Computed values

Q: What does EAM (force field) give for TaW₆Mo (space group P4/mmm) (remark: without LO-TO splitting)?
A: The highest Γ-point phonon frequency is 246 cm-1.

Q: What does GFN1-xTB (tight binding) give for nickel disilicide (space group Fm3̄m) (+0.75% biaxial strain in the (001) plane) (remark: without LO-TO splitting)?
A: The highest Γ-point phonon frequency is 210 cm-1.

Q: What does SevenNet-0 (machine-learned potential) give for Ir₃Co₄ (space group Immm) (remark: without LO-TO splitting)?
A: The highest Γ-point phonon frequency is 212 cm-1.

Q: What does PBEsol give for Au₂Zn₃Ga₃ (space group R32) (remark: without LO-TO splitting)?
A: The highest Γ-point phonon frequency is 262 cm-1.

Task: estimate the PET-OMat-S (machine-learned potential) result for HfSnPt₂S₈ (space group C2/m) (remark: without LO-TO splitting).
Answer: highest Γ-point phonon frequency 333 cm-1

Q: What does MEAM (force field) give for V₁₁Co (space group Immm) (remark: without LO-TO splitting)?
A: The highest Γ-point phonon frequency is 249 cm-1.

Task: estimate the PET-OMAD-S (machine-learned potential) result for Li₂In₂Te₃S (space group C2) (remark: without LO-TO splitting).
Answer: highest Γ-point phonon frequency 376 cm-1

Q: What does MACE-MPA-0 (machine-learned potential) give for FePtO₃ (space group R3̄) (remark: not the ground state; without LO-TO splitting)?
A: The highest Γ-point phonon frequency is 584 cm-1.

Task: estimate the PBEsol result for La₂Mo₄O₁₅ (space group P2₁/c) (+1% biaxial strain in the (001) plane) (remark: without LO-TO splitting).
Answer: highest Γ-point phonon frequency 984 cm-1

Q: What does PBEsol give for Ba2BiTaO6 (space group R-3) (at 9 GPa) (remark: without LO-TO splitting)?
A: The highest Γ-point phonon frequency is 814 cm-1.

Task: estimate the rVV10 result for neptunyl fluoride (space group R3̄m) (+3% uniaxial strain along [11-20], other dimensions held) (remark: without LO-TO splitting).
Answer: highest Γ-point phonon frequency 917 cm-1

Task: estimate the r2SCAN result for barium tetragermanate (space group P321) (+1.6% biaxial strain in the (11-20) plane) (remark: without LO-TO splitting).
Answer: highest Γ-point phonon frequency 902 cm-1

Q: What does PBEsol give for La3NbO7 (space group Pnma) (remark: without LO-TO splitting)?
A: The highest Γ-point phonon frequency is 815 cm-1.

Task: estimate the EAM (force field) result for Ti₅CuAl₄ (space group P4/mmm) (remark: without LO-TO splitting).
Answer: highest Γ-point phonon frequency 288 cm-1

Task: estimate the MACE-MPA-0 (machine-learned potential) result for Ca₆MoW₃O₁₈ (space group R3) (remark: without LO-TO splitting).
Answer: highest Γ-point phonon frequency 787 cm-1

Task: estimate the PET-OMat-S (machine-learned potential) result for Ni₆Cu₅Al (space group Immm) (remark: without LO-TO splitting).
Answer: highest Γ-point phonon frequency 323 cm-1

Task: estimate the PBEsol result for MnCo₂Al₃ (space group I4/mmm) (remark: without LO-TO splitting).
Answer: highest Γ-point phonon frequency 426 cm-1

Q: What does r2SCAN give for W₆Os₇ (space group R3̄m) (remark: without LO-TO splitting)?
A: The highest Γ-point phonon frequency is 266 cm-1.

Task: estimate the PET-OMat-S (machine-learned potential) result for ordered SnSe₀.₅Te₀.₅ (space group P4/mmm) (on the lattice of Ge2SeTe) (remark: without LO-TO splitting).
Answer: highest Γ-point phonon frequency 161 cm-1

Task: estimate the PET-MAD-S 1.6 (machine-learned potential) result for ordered Si₀.₅Ge₀.₅ (space group P6̄m2) (+1.5% biaxial strain in the (10-10) plane, other dimensions held) (remark: without LO-TO splitting).
Answer: highest Γ-point phonon frequency 446 cm-1
When Si0.5Ge0.5 (diamond-type random alloy, Fd-3m) is measured, the highest zone-centre phonon is 490 cm⁻¹ (film, 300 K, Raman scattering).

Task: estimate the PET-OMat-S (machine-learned potential) result for V4W3 (space group I4/mmm) (remark: without LO-TO splitting).
Answer: highest Γ-point phonon frequency 291 cm-1

Q: What does PET-MAD-S 1.6 (machine-learned potential) give for CdHg₂S₂Se (space group Cmc2₁) (remark: without LO-TO splitting)?
A: The highest Γ-point phonon frequency is 275 cm-1.

Task: estimate the r2SCAN result for GdPdGa (space group P6̄2m) (remark: without LO-TO splitting).
Answer: highest Γ-point phonon frequency 181 cm-1

Task: estimate the r²SCAN+D3(BJ) result for C34H42N6NiS4 (space group P-1) (remark: without LO-TO splitting).
Answer: highest Γ-point phonon frequency 3229 cm-1

Task: estimate the MACE-MPA-0 (machine-learned potential) result for ZrRuCoGa (space group F4̄3m) (remark: without LO-TO splitting).
Answer: highest Γ-point phonon frequency 209 cm-1

Task: estimate the PBEsol result for VPt₅Ag₂ (space group I4/mmm) (remark: without LO-TO splitting).
Answer: highest Γ-point phonon frequency 208 cm-1

Task: estimate the r2SCAN result for BaCd2P2 (space group P-3m1) (+3% biaxial strain in the (11-20) plane, other dimensions held) (remark: without LO-TO splitting).
Answer: highest Γ-point phonon frequency 240 cm-1
Measurements on unstrained BaCd2P2 (P-3m1) find a highest zone-centre phonon of 262 cm⁻¹ (powder, Raman).

Task: estimate the PBEsol result for NiCu2Al4 (space group Cmmm) (remark: without LO-TO splitting).
Answer: highest Γ-point phonon frequency 374 cm-1

Task: estimate the SevenNet-0 (machine-learned potential) result for Ir₅Al₇ (space group P3m1) (remark: without LO-TO splitting).
Answer: highest Γ-point phonon frequency 528 cm-1

Task: estimate the PBEsol result for Ti5Fe4Au (space group P4/mmm) (remark: without LO-TO splitting).
Answer: highest Γ-point phonon frequency 379 cm-1

Q: What does MACE-MPA-0 (machine-learned potential) give for C15 PuNi₂ (remark: without LO-TO splitting)?
A: The highest Γ-point phonon frequency is 251 cm-1.

Task: estimate the PET-OMAD-S+D3(BJ) (machine-learned potential) result for In₃Ga₂P₄As (space group I4̄m2) (remark: without LO-TO splitting).
Answer: highest Γ-point phonon frequency 354 cm-1